Calculated properties

PBE gives GeSn2N4 (I-42d) a formation energy per atom of 0.27 eV atom⁻¹. PET-MAD-S 1.6 (machine-learned potential) predicts that titanium mononitride (TiN) (-1.5% biaxial strain parallel to (001)) has a volume per atom of 9.3 Å^3/atom. Experimentally, unstrained TiN (Fm-3m) has a volume of 9.51 Å³/atom (diffraction). HSEsol gives Sc3InN4 (Pmmm) a calculated E_g (direct) of 1.743 eV. SevenNet-0 (machine-learned potential) predicts that NiPt3Si4 (Cmc21) has a volume per atom of 14.7 Å^3/atom. GW (G₀W₀@PBE) predicts that ordered In0.5Al0.5N (P3m1) (+1.6% biaxial strain parallel to (0001)) has a calculated band gap of 1.82 eV. In the lab, In0.5Al0.5N (alloy, wurtzite, P63mc) shows an optical gap of 2.56 eV (film, sputtered on sapphire, degenerate n-type 10^20-10^21 cm-3, Burstein-Moss shifted). EAM (force field) predicts that L12 Fe3Pt has a volume per atom of 11.9 Å^3/atom. Experiment gives Fe3Pt (Pm-3m) a volume of 12.97 Å³/atom (diffraction). PBE predicts that ordered Zr0.5Ti0.5N (R-3m) has an a-axis lattice constant of 3.141 Å, a unit-cell parameter c of 15.29 Å, a calculated density of 6.372 g/cc, a mean nearest-neighbor separation of 2.194 Å, a d_min(Ti–first shell) of 2.170 Å and a maximum distance from Ti to its first-shell neighbors of 2.170 Å. PBE gives Ni3PtIr3Fe (P-4m2) a volume per atom of 13.0 Å^3/atom.